Computed values

an adlayer of Cp on Si-terminated tetragonal MoSi2(112) (supercell area of 1.24 nm²) was studied in rev-vdW-DF2, where its φ (coverage 0.8 nm⁻²) equals 4.24 eV, its q_Bader per adsorbate (average, 0.8 nm⁻²) equals -1.60 e, its φ (coverage 1.6 nm⁻²) equals 4.36 eV, its q_Bader per adsorbate (average, 1.6 nm⁻²) equals -1.11 e, its φ (coverage 2.4 nm⁻²) equals 4.42 eV and its q_Bader per adsorbate (average, 2.4 nm⁻²) equals -0.94 e.
the gas-phase dissociation tBuI⁺ → tBu⁺ + I (parent molecule: tert-butyl iodide) was studied in ωB97M-V//ωB97X-D3(BJ) (remark: not checked against measurements), where its dissociation energy at 0 K equals 0.07 eV.
An O atom (bonded to 2 Ga and 1 Zn; 3.03 Å from the defect) at an O vacancy holding one H (charge -1; as H on metal; the missing O was bonded to 3 Ga; nearest metals Ga at 1.8 Å, Ga at 1.9 Å, Ga at 2.3 Å, Zn at 3.1 Å and Zn at 3.2 Å) in amorphous Ga-Zn oxide (Ga:Zn = 1:1) was studied in LAK on r²SCAN geometries (remark: such values missed their lab check; a learned potential made the glass; metals trap two of the electrons, and in HSE06 such forms are almost never as stable as charge +1), where its nuclear quadrupole coupling constant C_Q of ¹⁷O equals 5.62 MHz.
CO/GaN(0001) with NH₂ and NH₃ on the top-layer Ga atoms in a 3:1 ratio (intact molecule, surface coverage 0.95 nm^-2) was studied in r²SCAN+rVV10 (remark: the slab has an unscreened polarization field), where its shortest nonbonded distance from C of the adsorbed species to H of the substrate surface equals 2.73 angstrom and its largest Δr(C–O) upon adsorption equals 0.001 angstrom.
C/Rh(100) (fcc) with one C adatom per cell (surface area per cell: 116 Å²) was studied in r²SCAN + Boltzmann transport (remark: this method missed its lab check), where its surface diffuseness 1 − p (0 = fully specular) equals 0.541, its excess resistivity × film thickness per surface, thick-film limit equals 3.60 μΩ cm nm, its σ_diff per defect equals 15.2 Å² and its increase in ρt over the clean surface, normalized to 1 defect per nm² equals 1.01 μΩ cm nm.
the aqueous conversion of [Ce(OH)(H2O)7]³⁺ (dodecahedral, singlet) to [Ce(OH)(H2O)6]³⁺ (pentagonal bipyramidal, singlet) (balancing H2O in the liquid state) was studied in LC-ωPBE-D3(BJ)/SMD//B3LYP-D4 with no outer waters (remark: not checked against measurements), where its standard-state Gibbs free energy change (25 °C) equals 5.3 kJ mol⁻¹.
the aqueous conversion of [Fe(C4H5NO4)(H2O)3]⁺ (octahedral, sextet, ligand bound by 1 amine N and 2 carboxyl O) to [Fe(C4H6NO4)(OH)(H2O)4]⁺ (octahedral, sextet, ligand bound by 1 carboxyl O, protonated at amine N) (balanced by liquid water; ligand, in any protonation state: L-aspartate) was studied in PBE0-D3(BJ)/SMD//B3LYP-D4 with no outer waters (remark: not checked against measurements), where its standard-state Gibbs free energy change (25 °C) equals 16.7 kJ mol⁻¹.
Within LDA on r²SCAN+rVV10 geometries, a shorted capacitor of polar (Pca21) Hf0.5Zr0.5O2 (111) between Ru(0001) electrodes (6 cation planes thick, ordered alloy, hcp Ru strained to fit the film, abrupt single-domain model, polarization counted from cubic fluorite, with Si in place of all the outermost cations at its top interface) (remark: not checked against measurements; such voltages were far off in lab checks, mostly with the wrong sign) is found to have a built-in voltage Vbi (top minus bottom electron barrier, D = 0) of 0.04 V.
Within PBE0-D3(BJ)//ωB97X-D3(BJ), Cl atom loss from gaseous ScCl₃(OH₂) to form ScCl₂(OH₂) (remark: not checked against measurements) is found to have a dissociation energy at 0 K of 5.14 eV.
A C atom (in C6MoO6; bonded to O and Mo; 4.0 Å above the adsorbate-free surface's top heavy atom) of reacted Mo(CO)6 (turned into C6H2MoNO6 (with NH2 from the slab, on Si)) on amorphous Si3N4 with 4.3 NH2 and 4.3 NH per nm² (coverage 0.86 per nm²) was studied in HSE06 ΔSCF on r²SCAN+rVV10 geometries (remark: its lab check passed, but had no case like this; one small patch, and a learned potential made the glass; the surface is metastable, as it has a lower form; other products may be lower), where its C 1s BE (vs. E_vac of the adsorbate-free surface, one-point calibration to experiment) equals 290.78 eV.
P incorporated on the O sublattice in cubic SrTiO₃ (under the most favourable growth conditions for the dopant, Δμ_P = -0.27 eV and Δμ_O = -4.2 eV relative to the elemental phases) was studied in r²SCAN with HSE06 band edges (remark: not checked against measurements), where its defect formation energy of the +4 charge state for EF at the valence band edge equals -5.96 eV, its defect formation energy of the +3 charge state for EF at the valence band edge equals -4.14 eV, its defect formation energy of the +2 charge state for EF at the valence band edge equals -1.06 eV, its defect formation energy of the +1 charge state for EF at the valence band edge equals 1.16 eV, its defect formation energy of the 0 charge state for EF at the valence band edge equals 4.13 eV and its defect formation energy of the -1 charge state for EF at the valence band edge equals 6.45 eV.
Within PBE0-D3(BJ)//ωB97X-D3(BJ), the gas-phase formation of CrO₂(C₂H₅)Cl and Zn(C₂H₅)Cl from CrO₂Cl₂ and Zn(C₂H₅)₂ via ligand exchange (remark: not checked against measurements; a species has a lower, rearranged form) is found to have a 298 K reaction enthalpy of -99.7 kJ mol⁻¹.
Within r²SCAN+rVV10, a rutile-based superlattice of TiO₂ and ZrO₂ layered parallel to the (100) plane (1 and 1 cation planes in turn, stress-free, space group Cmc21, the ideal rutile cell's axes) (remark: not checked against measurements; the cell is polar, so this may be a frozen ferroelectric's response; undoped rutile TiO2 comes out much too soft) is found to have a polarization P from ionic displacements and formal charges of 22.5 μC cm⁻².
A surface C atom (bonded to 3 H, and to B of the adsorbate; 2.7 Å above the adsorbate-free surface's top heavy atom) beside reacted BF3 (split into CH3BF2 (with CH3 from the slab, with no bond to the surface) and F (on Si)) on fully CH₃-functionalized Si(111), one CH₃ per top-layer atom (coverage = 0.87/nm2) was studied in r²SCAN+rVV10 (remark: other products may be lower), where its distance from C to its nearest bonded H neighbour equals 1.09 angstrom, its C-H bond length (max) equals 1.10 angstrom and its surface–adsorbate C–B bond length equals 1.55 angstrom.
The reaction RuCpEt(CO)2 → Ru(C5H5)Et(CO)* + CO* (RuCpEt(CO)2 = dicarbonyl(cyclopentadienyl)(ethyl)ruthenium) at a full inhibitor layer of acetylacetone (enol) (bound by Hacac → C5H7O2* + ½ H2; 2.5 per nm²) on bare Ru(0001) (1.57 nm² cell) was studied in r²SCAN+rVV10 (remark: not checked against measurements; from a constrained structure, not a true saddle; the inhibitors move aside, over an unknown barrier), where its ETS relative to the separated reactants equals 0.96 eV, its activation barrier from the adsorbed state equals 1.77 eV and its ΔETS = ETS(with inhibitor) − ETS(without inhibitor), best site on each surface equals 4.12 eV.
ScRu₆P₄ (space group P6̄m2, #187) was studied in DFT (r2SCAN), where its unit cell dimension a equals 6.889 angstrom and its length of lattice vector c equals 3.650 angstrom. In experiments on it, a = 6.9, c = 3.625 Å (single crystal, single-crystal X-ray diffraction).
A Zn atom (neighbours O at 1.89, 1.97, 2.04 and 2.11 Å; nearest metal Ga at 2.84 Å) in amorphous In-Ga-Zn-O (In:Ga:Zn = 4:2:3) (non-defective cell, melt-quench realization 5) was studied in HSE06 ΔSCF on r²SCAN geometries (remark: not checked against measurements; a learned potential made the glass), where its Zn 2p chemical shift in binding energy, referenced to the average of all Zn sites in the defect-free film equals 0.75 eV.
breakdown of Al(CH₃)₂Cl₂ already adsorbed on Al/Ni-terminated NiAl(110) into Al(CH₃)Cl₂* and CH₃* was studied in harmonic transition-state theory on RPBE//rev-vdW-DF2 (remark: an earlier saddle may be higher; only an estimate, as no saddle converged), where its log10 of the forward rate constant in s⁻¹ at 200 °C equals 3.1, its log10 of the forward rate constant in s⁻¹ at 300 °C equals 4.6, its log10 of the forward rate constant in s⁻¹ at 400 °C equals 5.7 and its log10 of the reverse rate constant in s⁻¹ at 300 °C, per site at unit coverages equals 5.9.
single Mn atom on freestanding pristine monolayer 1H-TaS₂ (initial adsorption site, periodic layer of 48 atoms per supercell) was studied in rev-vdW-DF2, where its work function of the atom-bearing side equals 5.61 eV.
Within r²SCAN+rVV10, one Pt atom on free-standing pristine graphene, at 2% biaxial tension (remark: this method missed its lab check) is found to have a depth of the deepest binding site below the free-atom energy (positive if bound) of 1.89 eV, a ΔETS for atom permeation, referenced to the gas-phase atom of 6.87 eV, an E_f at the lowest-energy site (μ_Pt = bulk Pt) of 4.22 eV and an energy relative to bulk Pt at the transition state for passing through of 12.98 eV.
Within ωB97M-V/SMD//B3LYP-D4 with no outer waters, the aqueous equilibrium [TiO(OH)4]²⁻ + C4H6O6 ⇌ [Ti(C4H3O6)(OH)3(H2O)]²⁻ + H2O (ligand, in any protonation state: L-tartrate) (remark: not checked against measurements, and ωB97M-V/SMD's mean absolute error on binding constants is 8.1 log units) is found to have a log K at 25 °C of 23.9 and a standard reaction free energy ΔG° at 25 °C of -136.6 kJ mol⁻¹.
The initial uptake of RuO4 after the inhibitor 1,2,4-triazole (100 Pa; a full layer wherever it stays) on bare Ru(0001) versus methylated amorphous SiO2 (a model of SiOCH), with 2.8 Si-CH3 and 1.4 OH per nm² (precursor at 10 Pa) was studied in transition-state theory on optB88-vdW//r²SCAN+rVV10 (no better than guessing on published processes) (remark: r2SCAN+rVV10 missed its lab check on sticking probabilities; first steps on ideal surfaces, not a film's selectivity; one patch of a glass that a learned potential made; the slab may have a lower form; this approach missed its lab check on selectivity; uptake on Ru(0001) may be too high; uptake on SiOCH may be too low), where its log10 of the uptake selectivity for Ru(0001) over SiOCH (ratio of rates) at 150 °C equals 12.0, its log10 of the uptake selectivity for Ru(0001) over SiOCH (ratio of rates) at 250 °C equals 10.5 and its log10 of the uptake selectivity for Ru(0001) over SiOCH (ratio of rates) at 350 °C equals 9.5.
Within harmonic transition-state theory on RPBE//rev-vdW-DF2, HCOOH* → COOH* + H* on Mo(110) already carrying 5.3 × 10¹⁴ Br adatoms/cm² (supercell area of 1.12 nm²) (remark: the layer rearranges into a higher form than its reference, and a lower one may exist; the barrier may be too high, as the path starts above the reactants' lowest state; the reactant is unbound in this method, so this means little) is found to have a log10 of the forward rate constant in s⁻¹ at 200 °C of 11.8, a log10 of the forward rate constant in s⁻¹ at 300 °C of 12.2 and a log10 of the forward rate constant in s⁻¹ at 400 °C of 12.4.
Within ωB97M-V/SMD//B3LYP-D4, the second transition state in the aqueous cleavage of the Zr-O bond of Zr(OH)3-OZr(OH)3 (a cluster model of ZrO2) by H2PO4⁻ (3 further explicit waters, etchant at 1 mol/L, a path on which the metal first binds the new group; at this point: H transfer) is found to have a WBI of the Zr–O bond to the leaving group of 0.73, a central Zr atomic charge (IAO) of 1.80 e and an IAO partial charge of the leaving oxygen atom of -0.85 e.
a pair of neutral Co and I atoms in vacuum (lowest electronic state found, relative to the separated-atom limit) was studied in scalar-relativistic MP2 (remark: not checked against measurements), where its interaction potential at an internuclear distance of 1.4 Å equals 24.71 eV, its interaction potential at an internuclear distance of 1.5 Å equals 14.93 eV, its interaction potential at an internuclear distance of 1.6 Å equals 8.348 eV, its interaction potential at an internuclear distance of 1.8 Å equals 1.031 eV, its interaction potential at an internuclear distance of 2 Å equals -1.990 eV and its interaction potential at an internuclear distance of 2.2 Å equals -3.014 eV.
the gas-phase reaction CH2CCHCCH → CHCCHCCH + H was studied in CCSD(T)//PBE0-D3(BJ) (remark: not checked against measurements), where its ΔH_298K of reaction equals 357.5 kJ mol⁻¹.
Within scalar-relativistic LDA, an isolated pair of neutral Os and Au atoms (lowest electronic state found, spin-unrestricted) (remark: unlike r2SCAN's) is found to have a net number of unpaired electrons at 0.7 Å of 1, a net number of unpaired electrons at 1.5 Å of 1, a net number of unpaired electrons at 2 Å of 3, a net number of unpaired electrons at 2.2 Å of 3 and a net number of unpaired electrons at 2.4 Å of 3.
a missing Al atom in the fcc Al(111) surface (supercell enlarged to 150 sites, unreconstructed) was studied in DFT (PBEsol) (remark: the same calculation in r2SCAN missed its lab check on pure metals' adatoms), where its migration barrier equals 0.51 eV.
cleavage of hydrogen from surface-bound HN(CH₃)₂, with N(CH₃)₂ and H both staying adsorbed, on tetragonal WSi₂(112) terminated by silicon was studied in optB88-vdW//rev-vdW-DF2 (remark: not checked against measurements), where its reaction energy with each species adsorbed separately equals -0.53 eV.
Within LDA on r²SCAN geometries, the intrinsic-type stacking fault on the (111) plane of Ge (space group Fd3̄m, #227) (normal strain of +3% across the plane (positive = tensile), σ⊥ held at the resulting value and its work included) (remark: not checked against measurements) is found to have a fault energy per unit area of 62.5 mJ/m².
the appearance of S⁺ from gas-phase SF under electron impact (co-products: F + 2 e⁻) was studied in PBE0-D3(BJ)//ωB97X-D3(BJ) (remark: not checked against measurements), where its 0 K thermochemical limit for the reaction equals 14.03 eV.
Within r²SCAN-D4//PBE0-D3(BJ), the gas-phase reaction Al(CH3CH(CH2)CH3)2(CH3O) → Al(CH3CH(CH2)CH3)2 + CH3O (remark: not checked against measurements) is found to have a ΔH_298K of reaction of 456.3 kJ mol⁻¹.